ruthenium monosilicide (RuSi) (P63/mmc, #194) by AM05 -> theoretical bandgap energy 0.0 eV; vs measured: RuSi (P213): band gap 0.31 eV (activated resistivity)
ErHf2Zr intermetallic (Pmm2, #25) by PET-OMat-S (machine-learned potential) -> isotropic shear modulus μ (Hill approximation) 56.49 GPa, aggregate Young's modulus Y (VRH) 137.7 GPa, polycrystalline Poisson's ratio ν (Hill average) 0.219, polycrystalline longitudinal elastic wave velocity vl 3.853 km s⁻¹, vt (polycrystal) 2.311 km s⁻¹, elastic Debye temperature θD 263.3 K
SnPtS2Se2, freestanding sheet, biaxially strained in plane by +0.8% by HSE06 -> ionization potential 6.2 eV
magnesium zirconium trioxide (MgZrO3) (Cm, #8) by HSE06@PBE -> theoretical Eg^dir 4.983 eV
Pd2Ga intermetallic (P-62m, #189), constrained to the Ag2Ga lattice by WC -> theoretical bandgap energy 0.0 eV
Cu5Zn8 (I-43m), -0.5% biaxial strain in the (001) plane by PBE -> ρ 8.010 g/cm3, mean nearest-neighbor separation 2.541 Å, minimum first-shell coordination distance d_min of Cu 2.528 Å, longest Cu–X distance (X = first-shell neighbor) 2.840 Å, (001) out-of-plane strain 0.445 %
SnSe, sheet by PBE -> E_vac − E_CBM 3.4 eV
CdMnTe2 (C2/m) by LDA -> electronic density of states near the Fermi level (within about 0.4 eV) 0.357 states/eV per atom, highest spin moment of any atom 4.478 μ_B
scandium indium nitride ScInN2 (P4/mmm, #123) by LDA -> K0 210 GPa
awaruite (FeNi3) by PBE -> K0 194 GPa
Ga5Al3S8 (P3m1) by PBE+D3(BJ) -> hole effective mass (harmonic mean over directions) 0.573 m_e
GaTe, sheet, on the lattice of GaSe by HSEsol -> ionization potential 4.8 eV
Al5P4As (I-4m2, #119) by SevenNet-0 (machine-learned potential) -> enthalpy of formation -0.6 eV per atom
lead tin telluride Pb3SnTe4 (P4/mmm, #123) by PET-OMAD-S (machine-learned potential) -> enthalpy of formation -0.4 eV per atom
Ta3CN2 (Imm2, #44), +1% (001) biaxial strain by PBEsol -> longest C–X distance (X = first-shell neighbor) 2.179 Å, (001) out-of-plane strain -0.688 %
elemental tantalum (Ta) (Im-3m, #229) by PET-OMat-S (machine-learned potential) -> K0 187 GPa; vs measured: bulk modulus 196.3 GPa
ZnB2CSi (Pmn21, #31) by PBEsol -> volume 12 Å3/atom
strontium iron oxide Sr4Fe2O7 (Cmce, #64) by PBE+U -> enthalpy of formation -2.6 eV per atom
KSbSe2 (P2/c, #13), -1.5% (100) biaxial strain by PET-MAD-S 1.6 (machine-learned potential) -> minimum optical phonon frequency ω_min at the Γ point (imaginary modes negative) 24.40 cm⁻¹
tantalum tungsten carbide TaWC2 (C2/m, #12), (001) in-plane biaxial strain of -2.25%, no out-of-plane cell relaxation by PBEsol -> theoretical bandgap energy 0.0 eV
SnSiGe2 (P-4m2, #115), +1.5% (100) biaxial strain by r²SCAN -> electronic density of states near the Fermi level (within about 0.2 eV) 0.017 states/eV per atom
WSeTe, sheet by PBEsol (remark: without LO-TO splitting) -> highest optical phonon frequency at Γ 280 cm⁻¹
sodium monosulfide (Na2S) (P63/mmc, #194), at 4 GPa by WC -> hole effective mass (harmonic mean over directions) 0.541 m_e
Si2GeSn (P-4m2), -2.4% biaxial strain in the (001) plane by PET-OMat-S (machine-learned potential) (remark: without LO-TO splitting) -> highest optical phonon frequency at Γ 375 cm⁻¹
TiCoNi2Si4 (Pm) by rSCAN (remark: doubtful: it includes the strain energy of another functional's geometry) -> enthalpy of formation -0.3 eV per atom
PbPt2S2Te (P-4m2, #115), -0.8% (100) biaxial strain by PBE -> volume 25 Å3/atom
Nb3VC3Si (P3m1, #156), -3% [1-100] uniaxial strain, lateral dimensions fixed by PET-OMAD-S (machine-learned potential) -> strain energy Es 12.38 meV atom⁻¹, axial stress under uniaxial loading (tensile positive) -11.62 GPa
sodium yttrium bromide (Na3YBr6) (Fm-3m, #225) by PBE0@PBE -> theoretical bandgap energy 4.9 eV
BaSrTi2O6 (Fm-3m), -1.5% uniaxial strain along [111] by HSE06 -> theoretical bandgap energy 3.3 eV; vs measured: Ba0.5Sr0.5TiO3 (alloy, Pm-3m): optical gap 3.2 eV (film, spin-coated at 8000 rpm on Si(100), annealed 850 C, reflectance Tauc plot)
TiCo (Pm-3m), -0.75% biaxial strain in the (001) plane by PET-OMat-S (machine-learned potential) -> strain energy Es 0.968 meV atom⁻¹, avg. in-plane stress (+ = tension) -1.555 GPa
Fe7Co (Pmmm) by PBE (remark: doubtful) -> electronic density of states near the Fermi level (within about 0.2 eV) 1.227 states/eV per atom, spin polarization around the Fermi energy -0.59 %, highest spin moment of any atom 1.864 μ_B
Pt2PdRuSi4 (Pm) by SCAN -> theoretical bandgap energy 0.0 eV